First-principles data

Crystal	Symmetry	Case	Functional	Result	lab value
Cu2Ag5In3	Pm	+3% (001) biaxial strain	DFT-PBE	DOS within ~0.2 eV of EF 0.338 states/eV per atom; strain energy Es 7.320 meV atom⁻¹; direction-averaged in-plane stress σip (positive for tension) 1.853 GPa	-
Y2PCl2F	Pmmm	-	BLYP	DOS within ~0.2 eV of EF 0.234 states/eV per atom	-
WNbS4	P-6m2	-	rev-vdW-DF2	DOS within ~0.2 eV of EF 0.427 states/eV per atom	-
ReSTe	P-6m2	P = 6 GPa	PBE+D3(BJ)	DOS within ~0.2 eV of EF 0.725 states/eV per atom; spin polarization near the Fermi level 15.16 %	-
K2Br3	R-3c	-	PBE+D4	DOS within ~0.2 eV of EF 1.006 states/eV per atom	-
cupric chromate	-	ultrathin sheet	DFT-PBEsol	DOS within ~0.2 eV of EF 0.438 states/eV per atom; spin polarization near the Fermi level 29.92 %	-
SbAlP2	P-4m2	-	DFT-r2SCAN	DOS within ~0.2 eV of EF 0.308 states/eV per atom; average electron speed at the Fermi level 5.199 10⁵ m/s	-
Fe2Pt3Co3	P4mm	-	DFT-PBEsol	DOS within ~0.2 eV of EF 0.831 states/eV per atom; spin polarization near the Fermi level -35.86 %; maximum site-projected spin moment 2.900 μ_B	-
Al2AsSb	P-4m2	-	SCAN	DOS within ~0.2 eV of EF 0.360 states/eV per atom	-
elemental rhodium	-	-	DFT-PBE	DOS within ~0.2 eV of EF 1.383 states/eV per atom; average electron speed at the Fermi level 5.807 10⁵ m/s; Hill-averaged shear modulus GH 148.3 GPa; Hill Young's modulus EH 372.1 GPa; elastic stiffness constant C11 401.8 GPa; elastic stiffness constant C12 178.2 GPa	shear modulus = 149 GPa, Young's modulus = 372 GPa (fcc), C11 = 413 GPa (fcc, 300 K), C12 = 193.5 GPa (single crystal, 300 K)
AuGa2	I4/mcm	-	DFT-PBEsol	DOS within ~0.2 eV of EF 0.323 states/eV per atom	-
NiCu3	Cmmm	-1.2% (100) biaxial strain	DFT-r2SCAN	DOS within ~0.2 eV of EF 0.470 states/eV per atom; average electron speed at the Fermi level 5.245 10⁵ m/s	-
RuCu2Al3	Fmm2	-	DFT-PBEsol	DOS within ~0.2 eV of EF 0.440 states/eV per atom	-
TiSeTe	R3m	lattice parameters set to MoSeTe values	PBE+D3(BJ)	DOS within ~0.2 eV of EF 0.817 states/eV per atom; average electron speed at the Fermi level 2.722 10⁵ m/s	-
Mg3CuO4	Pm-3m	-0.5% (001) biaxial strain	DFT (LDA)	DOS within ~0.2 eV of EF 0.169 states/eV per atom	-
ZrMoN2	P-6m2	P = 10 GPa	WC	DOS within ~0.2 eV of EF 0.523 states/eV per atom; average electron speed at the Fermi level 2.794 10⁵ m/s	-
LaLuNi2O6	Imm2	FM state	DFT (LDA)	DOS within ~0.2 eV of EF 0.400 states/eV per atom; maximum site-projected spin moment 0.000 μ_B	-
NiPt	P-6m2	-	DFT (LDA)	DOS within ~0.2 eV of EF 1.733 states/eV per atom; average electron speed at the Fermi level 2.441 10⁵ m/s; spin polarization near the Fermi level -74.45 %; maximum site-projected spin moment 0.822 μ_B	Ni0.5Pt0.5 (alloy, Fm-3m): ordered moment = 0.28 μB (for Ni, magnetic diffuse neutron scattering)
AgCu2In	F-43m	-	DFT (LDA)	DOS within ~0.2 eV of EF 0.261 states/eV per atom; average electron speed at the Fermi level 13.02 10⁵ m/s	-
GeSiCSn	P3m1	-	LDA+SOC	DOS within ~0.2 eV of EF 0.227 states/eV per atom	-
SiC	P-6m2	-	GFN1-xTB (tight binding)	DOS within ~0.2 eV of EF 0.404 states/eV per atom; average electron speed at the Fermi level 5.701 10⁵ m/s; total energy with respect to the P63mc structure (form 1) 1351 meV atom⁻¹	-
columbium carbide	P63/mmc	lattice parameters set to NbN values	PW91	DOS within ~0.2 eV of EF 0.550 states/eV per atom; average electron speed at the Fermi level 4.274 10⁵ m/s	-
D022 VPd3	I4/mmm	-2.4% biaxial strain in the (001) plane	revPBE	DOS within ~0.2 eV of EF 0.753 states/eV per atom; average electron speed at the Fermi level 3.417 10⁵ m/s; spin polarization near the Fermi level 32.05 %; maximum site-projected spin moment 0.721 μ_B	-
IrAg	P-6m2	-	DFT-PBE	DOS within ~0.2 eV of EF 1.187 states/eV per atom	-